{"formula": "K₄ZnSb₂", "sg": "R3̄m, No. 166", "xc": "r2SCAN+rVV10", "total magnetic moment per atom [μB/atom]": 0.00}
{"formula": "fluorite PaO₂", "xc": "DFT-PBE", "crystallographic density Dx [g/cm3]": 10.77, "atomisation energy per atom [eV atom⁻¹]": 7.95, "density of states at the Fermi level [per eV per atom]": 0.94, "experiment": "density 10.472 g/cm³ (fcc)"}
{"formula": "sinoite (Si₂ON₂)", "xc": "DFT-PBE", "crystallographic density Dx [g/cm3]": 2.73, "atomisation energy per atom [eV atom⁻¹]": 6.17, "experiment": "density 2.8 g/cm³ (theoretical (fully dense) density)"}
{"formula": "BiI3-type AsI₃", "xc": "r2SCAN+D4", "static dielectric constant": 10.3, "experiment": "static permittivity 5.4 (D0_5, trigonal, at 375 MHz)"}
{"formula": "InSiI₅", "sg": "P2₁/m, No. 11", "xc": "r2SCAN+rVV10", "atomic volume [Å^3/atom]": 42.5}
{"formula": "Na₅CuO₂S", "sg": "P4/mmm, No. 123", "xc": "DFT-r2SCAN", "total magnetic moment per atom [μB/atom]": 0.00}
{"formula": "SrIBr", "sg": "P4/nmm", "xc": "HSEsol", "computed band gap [eV]": 4.66, "experiment": "SrIBr (Pnma): optical gap 5.7 eV (78 K)"}
{"formula": "AuInCl₄", "sg": "P2₁/c, No. 14", "xc": "DFT-r2SCAN", "computed band gap [eV]": 2.23}
{"formula": "HgPaO₂(PO₄)", "sg": "P4/nmm, No. 129", "case": "without spin polarization", "xc": "DFT-r2SCAN", "crystallographic density Dx [g/cm3]": 4.81, "atomisation energy per atom [eV atom⁻¹]": 5.56}
{"formula": "BiMnSe₂I", "sg": "C2/m, No. 12", "xc": "r2SCAN+rVV10", "total magnetic moment per atom [μB/atom]": 0.00}
{"formula": "MnFeCo₃", "sg": "C2/m, No. 12", "xc": "DFT-r2SCAN", "crystallographic density Dx [g/cm3]": 8.26, "atomisation energy per atom [eV atom⁻¹]": 4.60, "density of states at the Fermi level [per eV per atom]": 0.29}
{"formula": "NaAu₃Zn₂", "sg": "P6/mmm, No. 191", "xc": "DFT-PBE", "crystallographic density Dx [g/cm3]": 10.35, "E_hull (compound itself excluded from the hull) [meV per atom]": 19, "atomisation energy per atom [eV atom⁻¹]": 2.33, "density of states at the Fermi level [per eV per atom]": 0.43}
{"formula": "AlP", "sg": "I4̄3d, No. 220", "xc": "DFT-r2SCAN", "E_form [eV atom⁻¹]": -0.50, "experiment": "AlP (zincblende, F-43m): formation enthalpy -164.4 kJ/mol (298.15 K)"}
{"formula": "CdI₃Br", "sg": "Fddd, No. 70", "xc": "DFT-PBE", "computed smallest valence-to-conduction band separation at the same k-point [eV]": 2.02}
{"formula": "tetragonal LiLuF₄", "xc": "PBE0", "computed band gap [eV]": 10.73, "experiment": "band gap 11.0 eV (scheelite)"}
{"formula": "CdFeI₄", "sg": "I4̄, No. 82", "xc": "r2SCAN+U+rVV10", "E_form [eV atom⁻¹]": -0.53}
{"formula": "LuCu2ScS4", "sg": "Pmc21", "xc": "DFT-HSE06", "computed band gap [eV]": 2.36}
{"formula": "Hg3Cd2O4", "sg": "C2/m", "xc": "DFT-HSE06", "computed band gap [eV]": 1.76}
{"formula": "KMg₄AsP₂", "sg": "R3̄m, No. 166", "xc": "r2SCAN+rVV10", "E_form [eV atom⁻¹]": -0.79}
{"formula": "defect stannite ZnGa₂Se₄", "sg": "I4̄2m, No. 121", "xc": "HSEsol", "atomic volume [Å^3/atom]": 23.3}
{"formula": "PrMgZn₄", "sg": "F4̄3m, No. 216", "xc": "DFT-r2SCAN", "E_form [eV atom⁻¹]": -0.23}
{"formula": "alpha-NaMnO2", "sg": "C2/m", "xc": "PBE+U", "computed band gap [eV]": 1.99}
{"formula": "MnCo", "sg": "Pm-3m", "xc": "DFT-PBE", "E_form [eV atom⁻¹]": 0.00}
{"formula": "MnCoGe", "sg": "P4/nmm, No. 129", "xc": "DFT-r2SCAN", "E_form [eV atom⁻¹]": -0.02}
{"formula": "Pt4B", "sg": "Pmma", "xc": "DFT-r2SCAN", "E_form [eV atom⁻¹]": -0.17}
{"formula": "RbAu2PS4", "sg": "I222", "xc": "r2SCAN+rVV10", "E_form [eV atom⁻¹]": -0.51}
{"formula": "Rb2OsO4", "sg": "P63/mcm", "xc": "DFT-r2SCAN", "E_form [eV atom⁻¹]": -1.51}
{"formula": "orthorhombic LuF₃", "case": "without spin polarization", "xc": "DFT-r2SCAN", "crystallographic density Dx [g/cm3]": 8.31, "atomisation energy per atom [eV atom⁻¹]": 6.13, "experiment": "LuF3 (Pnma): density 8.3 g/cm³"}
{"formula": "YPS", "sg": "P4/nmm, No. 129", "xc": "DFT-r2SCAN", "total magnetic moment per atom [μB/atom]": 0.00}
{"formula": "Mg₃Se₅I₄", "sg": "C2, No. 5", "xc": "HSE06+D3", "E_form [eV atom⁻¹]": -0.79}
{"formula": "LuIrSe3", "sg": "Pnma", "xc": "DFT-r2SCAN", "bulk modulus B [GPa]": 97}
{"formula": "Ba(OH)F·H2O", "sg": "Pmm2", "xc": "r2SCAN+rVV10", "total magnetic moment per atom [μB/atom]": 0.00}